First-principles data

PET-OMAD-S (machine-learned potential) gives MgPb4SnSe2S4 (space group Pm) a formation energy of -0.64 eV/atom. LDA gives CSi$_{5}$ (space group C2/m) a formation energy of 0.26 eV/atom. PBEsol gives In$_{2}$GaSb$_{3}$ (space group Imm2) a formation energy of -0.09 eV/atom. PBEsol gives Mg2ZnO3 (space group C2/m) a formation energy of -2.35 eV/atom. MACE-MPA-0+D3(BJ) (machine-learned potential) predicts that La$_{3}$YO$_{4}$I$_{4}$ (space group I4mm) has a formation energy of -3.09 eV/atom. When TiS2 (P-3m1) is measured, the formation enthalpy is -426.9 kJ/mol, or -1.475 eV/atom (powder, combustion calorimetry). LDA gives titanium(IV) sulfide (space group P-3m1) (remark: doubtful: it includes the strain energy of another functional's geometry) a formation energy of -1.46 eV/atom. PBE gives TaPO$_{5}$ (space group P4/nmm) a formation energy of -2.55 eV/atom. PET-OMat-S (machine-learned potential) gives MgHg2ZnTe4 (space group I-4) a formation energy of -0.41 eV/atom. vdW-DF-cx gives Na5InSe4 (space group P21/m) a formation energy of -1.06 eV/atom. PBEsol predicts that β-BaZn$_{2}$P$_{2}$ has a formation energy of -0.70 eV/atom. PET-OMat-S (machine-learned potential) gives HfMn$_{3}$Fe$_{3}$Si$_{4}$Ge$_{2}$ (space group P1) (remark: not the ground state) a formation energy of -0.42 eV/atom. MACE-MPA-0 (machine-learned potential) predicts that ScIn$_{2}$AlO$_{6}$ (space group Cm) has a formation energy of -2.45 eV/atom. PBE gives tantalum(IV) telluride (space group P6$_{3}$/mmc) (remark: doubtful: it includes the strain energy of another functional's geometry) a formation energy of -0.29 eV/atom. r2SCAN predicts that Sr$_{3}$HfTaNbO$_{9}$ (space group Amm2) has a formation energy of -3.33 eV/atom. SevenNet-0 (machine-learned potential) predicts that ordered CuCl$_{0.5}$Br$_{0.5}$ (space group Pmc2$_{1}$) has a formation energy of -0.39 eV/atom. PBEsol predicts that FeCoNi4B6 (space group Cm) (remark: doubtful: it includes the strain energy of another functional's geometry) has a formation energy of -0.36 eV/atom.